Calculated properties

## Ge3Si3N8 in P3, neutral Li interstitial, 28-atom cell
optB88-vdW results
computed widest gap near the Fermi level: 2.881 eV
computed gap between filled and empty levels: 0.000 eV

## tetragonal Sr3AlO4F in I4/mcm, potassium substitutional on strontium (10-fold site), 1-in-12 replacement
HSE06 hybrid DFT results
computed widest gap near the Fermi level: 5.514 eV
computed gap between filled and empty levels: 0.000 eV
net spin moment of the cell: 1 μB
largest spin moment on one atom: 0.091 μB

## tetragonal Cs2NaFeBr6 in I4/mmm, barium substitutional on cesium, 1-in-6 replacement
r2SCAN50 results
remark: not the ground state; doubtful: the cell's symmetry or starting geometry may have kept it from a lower structure
computed widest gap near the Fermi level: 2.050 eV
computed gap between filled and empty levels: 0.000 eV

## ScOBr, neutral vacant oxygen site in a sheet, 24-atom host supercell
TASK results
computed widest gap near the Fermi level: 2.317 eV
computed gap between filled and empty levels: 1.966 eV

## MgCd5S2Te4 in P1, neutral Mg-on-Cd antisite (site 3 of 5), 24-atom cell
HSE06 hybrid DFT results
computed widest gap near the Fermi level: 1.311 eV
computed gap between filled and empty levels: 1.311 eV

## monoclinic LiSrBO3 in P21/c, silicon substitutional on boron, 1-in-4 replacement
DD-PBE0 results
computed widest gap near the Fermi level: 4.135 eV
computed gap between filled and empty levels: 4.135 eV
net spin moment of the cell: 1 μB
largest spin moment on one atom: 0.182 μB
experiment: LiSrBO3 (P21/c): optical gap 5.81 eV (powder, sol-gel phosphor host, Gd-doped samples studied, diffuse reflectance)

## trigonal Cd2Zn6S5Se3 in P3m1
DD-RSH-CAM results
computed widest gap near the Fermi level: 2.312 eV
computed gap between filled and empty levels: 2.312 eV

## trigonal GaAl3PAs3 in P3m1
HISS results
computed widest gap near the Fermi level: 2.351 eV
computed gap between filled and empty levels: 2.351 eV

## MgB7 in Imma, Hg substituting for B (site 1 of 5), 1 in 28
HSE06 hybrid DFT results
computed widest gap near the Fermi level: 0.920 eV
computed gap between filled and empty levels: 0.000 eV
experiment: undoped MgB7 (Imma): band gap 1.9 eV (single crystal, UV-vis spectroscopy)

## trigonal RbAgPtF6 in P312, neutral silver self-interstitial, 27-atom host supercell
mBEEF results
computed widest gap near the Fermi level: 1.730 eV
computed gap between filled and empty levels: 0.000 eV

## tetragonal YAgTe2O8 in I-4, selenium substitutional on tellurium (site 1 of 2), 1-in-8 replacement
HSE06 hybrid DFT results
computed widest gap near the Fermi level: 2.443 eV
computed gap between filled and empty levels: 2.443 eV

## K3Na3Pt3SbTe5 in P1, far pair
HISS results
computed widest gap near the Fermi level: 0.798 eV
computed gap between filled and empty levels: 0.798 eV
net spin moment of the cell: 2 μB
largest spin moment on one atom: 0.287 μB

## RuC4O4 in Ibam, B substituting for C (site 1 of 2), 1 in 16
r2SCAN+rVV10 results
remark: doubtful: the moment doesn't fit the electron count, so bands are partly filled on this k-mesh
computed widest gap near the Fermi level: 2.305 eV
computed gap between filled and empty levels: 0.000 eV

## tetragonal ordered Ga0.75Al0.25P in I-42m, indium substitutional on gallium (site 2 of 2), 1-in-15 replacement
HISS results
computed widest gap near the Fermi level: 2.565 eV
computed gap between filled and empty levels: 2.565 eV

## orthorhombic CsY2F7 in Cmmm
r2SCANh results
computed widest gap near the Fermi level: 8.498 eV
computed gap between filled and empty levels: 8.498 eV

## rhombohedral LiSnBr3 in R3c, aluminum substitutional on tin, 1-in-8 replacement
HSE06 hybrid DFT results
computed widest gap near the Fermi level: 1.980 eV
computed gap between filled and empty levels: 1.980 eV
net spin moment of the cell: 1 μB
largest spin moment on one atom: 0.336 μB

## Rb2HgO2 in I4/mmm, Ga substituting for Hg, 1 in 9
HSE06 hybrid DFT results
computed widest gap near the Fermi level: 2.209 eV
computed gap between filled and empty levels: 0.848 eV
net spin moment of the cell: 1 μB
largest spin moment on one atom: 0.126 μB

## chalcopyrite AgAlTe2, hafnium substitutional on silver, 1-in-10 replacement
RS-DDH results
computed widest gap near the Fermi level: 1.006 eV
net spin moment of the cell: 1 μB
largest spin moment on one atom: 0.982 μB
experiment: undoped AgAlTe2 (chalcopyrite, I-42d): band gap 2.35 eV

## monoclinic AlNbO4, tantalum substitutional on aluminum, 1-in-6 replacement
GW (G0W0 from r2SCAN) results
computed widest gap near the Fermi level: 3.659 eV
computed gap between filled and empty levels: 1.425 eV

## LaMnF5 in C2/c, Fe substituting for Mn, 1 in 4
r2SCAN+rVV10 results
remark: not the ground state
computed widest gap near the Fermi level: 1.432 eV
computed gap between filled and empty levels: 1.432 eV

## monoclinic SnGe5Se3Te3 in Cm, bismuth substitutional on selenium (next to 6 Ge), 1-in-9 replacement
r2SCAN+SOC results
computed widest gap near the Fermi level: 0.215 eV
computed gap between filled and empty levels: 0.000 eV

## Li4Cl3Br in Pm-3m
HSE06 hybrid DFT results
computed widest gap near the Fermi level: 7.329 eV
computed gap between filled and empty levels: 7.329 eV

## gamma-TeO2 in P212121, selenium substitutional on oxygen (next to 1 Te), 1-in-16 replacement
HLE16 results
computed widest gap near the Fermi level: 2.545 eV
computed gap between filled and empty levels: 2.545 eV
experiment: undoped TeO2 (P41212): optical gap 3.5 eV

## HgPo in P3121, Cd substituting for Hg, 3.7% Cd
HSE06 hybrid DFT results
remark: doubtful: the step to a band edge, which was taken from another method's bands, may not hold here
computed widest gap near the Fermi level: 0.540 eV
computed gap between filled and empty levels: 0.540 eV

## trigonal In6TeS3Se2 in P3m1, oxygen substitutional on sulfur (site 2 of 3), 1-in-9 replacement
HSE06+D3(BJ) results
computed widest gap near the Fermi level: 0.583 eV
computed gap between filled and empty levels: 0.583 eV

## Ga4AlP3Sb2 in Cm, Pb substituting for Ga (site 2 of 4), 1 in 12
HSE06 hybrid DFT results
computed widest gap near the Fermi level: 0.461 eV
computed gap between filled and empty levels: 0.000 eV

## MgCd2Zn4S7 in Cm, neutral S vacancy (site 1 of 7), 28-atom cell
r2SCAN+D3(BJ) results
computed widest gap near the Fermi level: 2.163 eV
computed gap between filled and empty levels: 2.163 eV

## double perovskite MgLa2GeO6, barium substitutional on lanthanum, 1-in-6 replacement
HSEsol results
computed widest gap near the Fermi level: 5.689 eV
computed gap between filled and empty levels: 0.000 eV
net spin moment of the cell: 1 μB
largest spin moment on one atom: 0.205 μB

## rhombohedral GaAl3P2As2 in R3m, neutral fluorine interstitial, 32-atom host supercell
SOGGA results
computed widest gap near the Fermi level: 1.227 eV
computed gap between filled and empty levels: 0.000 eV

## Sc2Se3 in R-3
DFT (PBEsol) results
computed widest gap near the Fermi level: 0.797 eV
computed gap between filled and empty levels: 0.797 eV
experiment: Sc2Se3 (Fddd): band gap 2.13 eV

## trigonal PbBAsO5 in P31, neutral boron self-interstitial, 24-atom host supercell
PBEsol0 results
remark: doubtful: a hybrid seldom loses a moment, so this one has probably kept a false state from its start
computed widest gap near the Fermi level: 2.341 eV
computed gap between filled and empty levels: 0.000 eV
net spin moment of the cell: 0.000 μB
largest spin moment on one atom: 0.000 μB

## orthorhombic In3GaTeSe3 in Pmn21
HSE06+D3(BJ) results
computed widest gap near the Fermi level: 1.182 eV
computed gap between filled and empty levels: 1.182 eV